First-principles data

We ran LDA on Be<sub>2</sub>TeSe (space group No. 122) (compare: mixture) and found that its volume in the local-density approximation is 18.80 Å3/atom and its E<sub>f</sub> (LDA) is -0.566 eV atom⁻¹.

When Ti<sub>3</sub>ON (space group No. 148) (compare: mixture) is calculated with LDA, the volume in the local-density approximation is 10.60 Å3/atom and the E<sub>f</sub> (LDA) is -2.145 eV atom⁻¹.

When NiGeO<sub>3</sub> (space group No. 14) (compare: mixture) is calculated with LDA, the volume in the local-density approximation is 10.50 Å3/atom, the E<sub>f</sub> (LDA) is -1.432 eV atom⁻¹ and the highest LDA on-site magnetic moment is 1.49 μ_B.

When TiV<sub>3</sub>O (space group No. 129) (compare: mixture) is calculated with LDA, the volume in the local-density approximation is 11.22 Å3/atom, the E<sub>f</sub> (LDA) is -1.192 eV atom⁻¹ and the highest LDA on-site magnetic moment is 0.00 μ_B.

We ran LDA on In<sub>3</sub>SnO<sub>6</sub> (space group No. 148) (compare: mixture) and found that its volume in the local-density approximation is 13.13 Å3/atom and its E<sub>f</sub> (LDA) is -1.777 eV atom⁻¹.

We ran LDA on SrAg<sub>4</sub>Sb<sub>2</sub> (space group No. 166) (compare: mixture) and found that its volume in the local-density approximation is 21.58 Å3/atom and its E<sub>f</sub> (LDA) is -0.319 eV atom⁻¹. Measurements on SrAg4Sb2 (R-3m) find a volume of 23.19 Å³/atom (295 K, diffraction).

When Sc<sub>2</sub>Mg<sub>6</sub>N (space group No. 164) (compare: mixture) is calculated with LDA, the volume in the local-density approximation is 19.49 Å3/atom and the E<sub>f</sub> (LDA) is -0.532 eV atom⁻¹.

When WNi4 (space group I4/m) (compare: elements) is calculated with LDA, the volume in the local-density approximation is 10.96 Å3/atom and the E<sub>f</sub> (LDA) is -0.156 eV atom⁻¹. Experiment gives it a volume of 11.67 Å³/atom (diffraction).

We ran LDA on Hf<sub>4</sub>CN<sub>3</sub> (space group No. 166) (compare: mixture) and found that its volume in the local-density approximation is 11.37 Å3/atom and its E<sub>f</sub> (LDA) is -1.862 eV atom⁻¹.